Calculated properties

[HISS] GaAl4N5 (Immm), (001) surface, 21.7 Å film: theoretical minimum direct band gap = 2.958 eV
[r²SCAN] Hf5Ru6Sn(001) surface (Immm), film thickness 20.4 Å: work function = 4.43 eV
[PBEsol] β-WB (Cmcm), Zr-on-W substitution (Zr_W), 1 out of 14: density of states within about 0.4 eV of the Fermi energy = 0.367 states/eV per atom
[PET-OMat-S (machine-learned potential)] ordered InTe0.5S0.5 (Pmn21), neutral In-on-Te antisite defect (In_Te), 32-atom simulation cell, with respect to the elemental phases (remark: doubtful: it relaxed to a cell whose proportions differ from the given one's by over 8%): defect formation enthalpy ΔH_f = 1.57 eV
[HSE06] Ba2PI (R-3m), neutral P-on-I antisite defect (P_I), 28-atom host supercell: theoretical largest eigenvalue gap in the neighborhood of the Fermi level = 1.448 eV, net magnetic moment of the simulation cell (spin only) = 2 μB, max. atomic spin moment m_s = 0.516 μB
[PBEsol] RuIr2Co (I-4m2), Ag-on-Ir substitution (Ag_Ir) (site 1 of 2), 1 out of 16 (remark: doubtful): substitutional energy = 1.83 eV
[rVV10] CaNiAsN (P4/nmm), (100) surface, 5.5 Å film: work function = 3.39 eV
[N12-SX] TeO3 (C2/m), two-dimensional crystal, 1 layer thick: theoretical minimum direct band gap = 4.876 eV, directionally averaged hole effective mass (harmonic mean) = 4.771 mₑ
[PBEsol] La3Au3As2PH3 (R3): compression modulus = 91 GPa
[BLYP] KRhF6(11-20) surface (R-3m), film thickness 3.8 Å (remark: doubtful: it includes the strain energy of another functional's geometry): γ_surf = 0.10 J/m^2
[PBEsol] FeCoPt2Ni3 (P2/m): avg. distance from Co to its 12 NNs = 2.581 Å, avg. distance from Fe to its 12 NNs = 2.581 Å
[PBEsol] RhSnTe(100) surface (P21/c), film thickness 11.8 Å: γ_surf = 0.79 J/m^2
[MACE-MPA-0 (machine-learned potential)] Co3Ga2Ge2 (Immm): volume = 13.2 Å³ per atom
[PBEsol+DMFT] Cs3CuF6 (P-1): long-time d-shell moment in the paramagnet (maximum over sites) = 1.811 μB, instantaneous d-shell moment (maximum over sites) = 1.855 μB
[vdW-DF] IrCo2Ga(110) surface (F-43m), film thickness 8.2 Å: magnetization M = 0.89 Bohr magnetons per atom
[r²SCAN] MgCdZn6O8 (P3m1), neutral O-site vacancy (V_O) (site 3 of 4), 32-atom host supercell: average outward relaxation of the first-neighbor shell around the defect = -0.064 Å, largest atomic shift in the host crystal = 0.118 Å
[PBEsol] MgCd2O3 (Cmc21), (100) surface, 15.8 Å film: ionization energy = 6.00 eV
[HSEsol] Cu3P2O8 (R3), Sb substituting for P (site 2 of 2), 1 in 4 (remark: not the ground state; doubtful): theoretical largest eigenvalue gap in the neighborhood of the Fermi level = 2.794 eV
[r2SCAN+rVV10] Cd3Hg2S3Se2 (C2), (100) surface, 18.8 Å film: conduction band minimum below the vacuum level = 5.24 eV
[EV93] Sr3In2Sn2 (Immm): density of states within about 0.4 eV of the Fermi energy = 0.351 states/eV per atom
[r²SCAN] Ca2ZnGa6(110) surface (C2/m), film thickness 15.1 Å: γ_surf = 0.84 J/m^2
[r²SCAN] Co2Hf3Ge4 (C2/m) (remark: doubtful: a missing or small moment may come from starting with too little spin, or none): cell parameter a = 10.08 Å, b lattice parameter = 3.967 Å, c-axis lattice parameter = 7.605 Å
[SCAN+rVV10] D019 Fe3Sn (P63/mmc): density of states within about 0.4 eV of the Fermi energy = 0.578 states/eV per atom, spin polarization around the Fermi energy = -32.17 %, max. atomic spin moment m_s = 2.716 μB [observed: ordered moment 2.27 μB (single crystal, for Fe, 2 K, SQUID saturation magnetisation per Fe)]
[r²SCAN] Pd6Cu2Ge (C2/m), Bi-on-Ge substitution (Bi_Ge), 1 out of 4: cell parameter a = 8.332 Å, b lattice parameter = 4.017 Å, c-axis lattice parameter = 7.972 Å, mean dopant-site bond length (CN = 12) = 2.828 Å, relative change in volume per atom = 2.013 %